Simulation summary

HSE06 hybrid DFT run on rhombohedral Ga3AsTe3 (space group R3m), at 3 GPa finished: calculated band gap = 0.00 eV
HSE06 hybrid DFT run on monoclinic aluminum orthoniobate (space group C2/m) finished: calculated smallest direct gap = 5.475 eV
GGA-PBEsol run on monoclinic Fe2Pt2PdNi2 (space group C2/m), uniaxial [001] strain of +1%, laterally clamped finished: density of states within about 0.2 eV of the Fermi level = 0.911 states/eV per atom, spin polarisation near the Fermi level = -52.24 %, largest spin moment on one atom = 2.866 μB, energy relative to the unstrained cell = 1.185 meV/atom, uniaxial stress, positive in tension = 3.167 GPa
r2SCAN meta-GGA run on orthorhombic Hf2Pt3Ru3 (space group Pmmm) finished: density = 16.72 g/cm³, mean distance to the nearest neighbour = 2.775 Å, lattice constant a = 3.932 Å, lattice constant b = 3.932 Å, lattice constant c = 8.002 Å, mean distance from the Ru site to its 12 nearest neighbours = 2.790 Å
TPSS run on trigonal BaAgAlF6 (space group P312), at 6 GPa finished: mean electron mass = 0.60 electron masses
N12 run on orthorhombic MgHg3STe3 (space group Amm2) finished: shear modulus (Hill average) = 12.82 GPa, Young's modulus (Hill average) = 34.67 GPa, Poisson's ratio (Hill average) = 0.352, longitudinal speed of sound in a polycrystal = 2.899 km/s, transverse speed of sound in a polycrystal = 1.384 km/s, elastic Debye temperature = 145.5 K
DFT-LDA run on rhombohedral CaSnC2O6 (space group R-3) finished: bulk modulus = 87 GPa
HSE06 hybrid DFT run on Rb2NiH4 (space group I4/mmm) finished: calculated band gap = 2.96 eV
MGGAC run on CaZn2O3 (space group Immm) finished: mean electron mass = 0.31 electron masses
rVV10 run on triclinic C6H6AlIO2 (space group P-1), at 0.5 GPa finished: volume = 11.8 Å³ per atom
DFT-LDA run on monoclinic Ga8Te5Se3 (space group Pm), Pm-ordered, unlike-pair fraction 19% finished: calculated band gap = 0.37 eV
HSE06 hybrid DFT run on rhombohedral Au3NbS3Se (space group R3m) finished: mean electron mass = 0.29 electron masses
HSE06 hybrid DFT run on Mg2Cd2HgTe5 (space group Cm), +2% biaxial strain in the (001) plane finished: calculated band gap = 1.62 eV
GGA-PBEsol run on cubic Mg6TiO8 (space group Fm-3m), uniaxially strained by +1% along [001] (remark: without LO-TO splitting) finished: top optical phonon = 648 cm⁻¹
r2SCAN meta-GGA run on C40 titanium disilicide finished: lattice constant a = 4.705 Å, lattice constant c = 6.561 Å, density = 4.120 g/cm³, mean distance to the nearest neighbour = 2.564 Å [experiment: TiSi2 (P6422): a = 4.69, c = 6.49 Å (film, Bragg-Brentano X-ray diffraction); TiSi2 (orthorhombic, Fddd): density 4.15 g/cm³ (theoretical density)]
HSE06 hybrid DFT run on monoclinic ZrTi3Ni4In2Sb2 (space group C2) finished: energy of formation = -0.59 eV per atom